Simulation summary

According to r2SCAN, ordered Sr₀.₅Ca₀.₅Sn (Pmma, no. 51) has a modulus of rigidity (G) of 24 GPa and a Young modulus of 59 GPa.
At the r2SCAN+rVV10 level, tetrapalladium sulfide (P4̄2₁c, no. 114) shows a magnetic moment per atom of 0.0 μB per atom.
According to the Bethe-Salpeter equation (on r2SCAN's bands), strontium metavanadate (Pnma, no. 62) (gap: HSE06) has a BSE binding energy of the lowest singlet exciton of 1.613 eV, a splitting between the lowest singlet and the lowest bright exciton of 616 meV, an energy of the first non-dark singlet exciton relative to the lowest singlet of 112 meV, a total oscillator strength per unit volume of the lowest-energy bright exciton of 0.46 per nm³, a first bright exciton's oscillator strength in its most strongly absorbed polarisation of 1.4 per nm³ and an E(S_1) − E(T_1) of 167.6 meV.
According to r2SCAN+rVV10, Sc₄GaS₆ (Cmcm, no. 63) has a ΔE_f of -1.9 eV per atom.
At the r2SCAN level, a neutral Pd vacancy in Pd5Ga2 (Pnma) (Pd-rich) shows a formation enthalpy of 1.2 eV.
According to r2SCAN+rVV10, AgZnInTe3 (I-42d) has a volume per atom of 32 Å3/atom.
According to r2SCAN, interstitial N in NbW5 (Cmmm) has a lattice volume expansion due to a single nitrogen interstitial of 8.4 Å^3 and a difference in total cell magnetic moment (with minus without one interstitial N atom) of 0.00 Bohr magnetons.
According to r2SCAN+U, pyrochlore yttrium ruthenate (remark: the magnetic order is undecided) has a highest magnetic moment on any atom of 1.28 Bohr magnetons and a saturation magnetization of 0.00 T. When it is measured, the ordered moment is 1.36 μB (cubic pyrochlore, for Ru, neutron powder diffraction).